We ran LDA on NiCuAl [F-43m] (on the lattice of RuCuAl) and found that its net magnetization is 0.0 Bohr magnetons per atom. When CdCuCoF6 [P-31c] is calculated with r²SCAN, the net magnetization is 0.4 Bohr magnetons per atom. When CaCo2B2O6 [I4cm] is calculated with r²SCAN, the net magnetization is 0.0 Bohr magnetons per atom. When Fe0.5Ni0.5 (alloy, Fm-3m) is measured, the saturation moment per atom is 1.65 μB (magnetisation). When NiFe [Pm-3m] is calculated with revPBE, the net magnetization is 1.8 Bohr magnetons per atom. When MnFeNi [I4mm] (+0.75% uniaxial strain parallel to [001]) is calculated with GGA-PBE (remark: not the ground state), the net magnetization is 1.3 Bohr magnetons per atom. We ran GGA-PBEsol on BaTiN2 [P-6m2] (remark: doubtful: it relaxed to a cell whose proportions differ from the given one's by over 8%) and found that its net magnetization is 0.1 Bohr magnetons per atom. We ran r²SCAN on NiTi2O5 [Cmcm] and found that its net magnetization is 0.0 Bohr magnetons per atom. We ran LDA (VWN) on MnPtPd2Co4 [Pmmm] and found that its net magnetization is 1.4 Bohr magnetons per atom. When MnPt [P4/mmm] (+3% biaxial strain in the (001) plane, other dimensions held) is calculated with GGA-PBEsol, the net magnetization is 0.0 Bohr magnetons per atom. We ran GGA-PBEsol on Fe2NiPtB4 [Pm] (-3% biaxial strain in the (001) plane) and found that its net magnetization is 0.1 Bohr magnetons per atom. When a 2D form of NiClI is calculated with r²SCAN, the net magnetization is 0.7 Bohr magnetons per atom. When Mn2Pb5BiO10 [I4/mmm] is calculated with PBE+U, the net magnetization is 0.4 Bohr magnetons per atom. When La2Mn3Ir3Ge4 [P2/m] is calculated with r²SCAN, the net magnetization is 0.7 Bohr magnetons per atom. When CoAg [P3m1] (spins ferromagnetic) is calculated with GGA-PBEsol, the net magnetization is 0.8 Bohr magnetons per atom. We ran r²SCAN on Hf3VN4 [Pm-3m] (in the Hf3TiN4 lattice) (remark: doubtful) and found that its net magnetization is 0.3 Bohr magnetons per atom. We ran vdW-DF on Zr2CrCN2 [P-3m1] and found that its net magnetization is 0.4 Bohr magnetons per atom.